Simulation summary

* ordered W0.25Mo0.75Te2 (Imm2), V_Te× center (site 4 of 4), 24 atoms per supercell: HSE03 (remark: doubtful: the step to a band edge, which was taken from another method's bands, may not hold here) theoretical largest energy gap near the Fermi level 0.481 eV, theoretical electronic gap between occupied and empty levels 0.481 eV
* MnP-type NiGe, (001)-oriented surface, film 5.7 angstroms in thickness: GGA-PBEsol density of states within about 0.2 eV of the Fermi energy 0.558 states/eV per atom
* ordered W0.5Mo0.5Se2, V_Mo× center in a sheet, 36 atoms per supercell: GGA-PBEsol VBM depth below vacuum 4.93 eV
* ordered W0.2Mo0.8C (Amm2), (010)-oriented surface, film 14.5 angstroms in thickness: GGA-PBEsol density of states within about 0.2 eV of the Fermi energy 0.358 states/eV per atom
* rock-salt InN (Fm-3m), neutral In vacancy, 32-atom cell, In-rich: GGA-PBEsol defect formation energy 3.93 eV
* ordered Ta0.5Nb0.5As0.5P0.5 (Imm2): PET-MAD-S 1.6 (machine-learned potential) ΔEf -0.88 eV atom⁻¹
* CdZn5S4Se2 (Cm): MACE-MPA-0+D3(BJ) (machine-learned potential) cell volume per atom 21.4 Å³ per atom
* AsSbSeTe2 (C2), Br_Se center (next to 2 As and 4 Sb), 1 out of 6: GGA-PBE lattice parameter a 7.442 Å, unit cell dimension b 22.65 Å, c 4.190 Å, mean dopant–neighbour distance over the 6 closest atoms 3.261 Å, change in average atomic volume 4.180 %
* corundum-type Ti2O3 (R-3c), (0001)-oriented surface, film 9.3 angstroms in thickness: r²SCAN WF 3.37 eV [observed: Ti2O3 (R-3c): work function 3.9 eV (single crystal, (10-12) face, UHV cleaved)]
* gamma-SnF2: PET-MAD-S 1.6 (machine-learned potential) ΔEf -2.41 eV atom⁻¹ [observed: SnF2 (C2/c): formation enthalpy -672.1 kJ/mol, or -2.322 eV per atom (at 298 K, by solution calorimetry)]
* KCrS2 (R-3m): PW91 (remark: doubtful: it includes the strain energy of another functional's geometry) ΔEf -0.99 eV atom⁻¹
* Pd3Ni3GeSi2 (P3), Zn_Si center (next to 3 Ni and 6 Pd), 1 out of 6: GGA-PBE lattice parameter a 6.246 Å, c 3.522 Å, mean dopant–neighbour distance over the 9 closest atoms 2.556 Å, change in average atomic volume 0.794 %
* CsCl-type SrCd, (110)-oriented surface, film 11.2 angstroms in thickness: GGA-PBEsol density of states within about 0.2 eV of the Fermi energy 0.928 states/eV per atom
* NiRu (P4/mmm): LDA (VWN) density of states within about 0.2 eV of the Fermi energy 1.364 states/eV per atom, Fermi-surface average of vF 3.768 10⁵ m/s
* MgCdZnO3 (Cmc21), N substituting for O (next to 1 Cd, 1 Mg and 2 Zn), 16.7% N: GGA-PBE (remark: doubtful) max. atomic spin moment ms 0.492 Bohr magnetons
* ε-Ti2N (P42/mnm): GGA-PBEsol ΔEf -1.49 eV atom⁻¹ [observed: formation enthalpy -397.4 kJ/mol (handbook value quoted as experimental)]
* white tin (Sn), (110)-oriented surface, film 4.1 angstroms in thickness: GGA-PBEsol average nearest-neighbour interatomic distance 2.944 Å, extent of the slab's atomic coordinates along the surface normal 1.950 Å, closest atom–atom distance 2.944 Å
* MgHgZnTe3 (P3m1), Cu_i× center, 24-atom host supercell, chemical potentials taken from the elemental phases: WC (remark: doubtful: it includes the strain energy of another functional's geometry) defect formation energy 1.28 eV
* Nb2WMo2 (R-3m), (0001)-oriented surface, film 9.2 angstroms in thickness: LDA density of states within about 0.2 eV of the Fermi energy 0.888 states/eV per atom
* ZrTi2 (P-6m2), Mo_Zr center, 1 out of 12: GGA-PBEsol density of states within about 0.4 eV of the Fermi energy 1.237 states/eV per atom
* Mg6As2BiSb (Fmm2): GGA-PBE cell volume per atom 27.4 Å³ per atom
* BC2N (P2221), (110)-oriented surface, film 5.1 angstroms in thickness: MS2 (remark: doubtful: it includes the strain energy of another functional's geometry) surface formation energy 2.29 J/m^2
* RuCoNiPt2Al5 (Amm2): PET-OMat-S (machine-learned potential) cell volume per atom 13.3 Å³ per atom
* Janus SnSSe (P3m1), P_S center, 1 out of 9: RPBE+D3 (remark: doubtful: it includes the strain energy of another functional's geometry) substitution energy E_sub 1.88 eV